DFT results

PW91 predicts that GaCu2 (space group I4/mmm) (on the lattice of ScCu2) has a calculated E$_{g}$ of 0.00 eV.

In experiments on Rb2SnCl6 (Fm-3m), the optical gap is 4.42 eV (powder, diffuse reflectance). DFT-PBEsol predicts that vacancy-ordered double perovskite Rb$_{2}$SnCl$_{6}$ has a calculated E$_{g}$ of 2.44 eV.

HSE06@PBE predicts that Ca$_{3}$Ga$_{3}$SnGe$_{2}$H$_{3}$ (space group No. 146) has a calculated E$_{g}$ of 0.89 eV.

WC gives KTlO2 (space group R-3m) a calculated E$_{g}$ of 0.95 eV.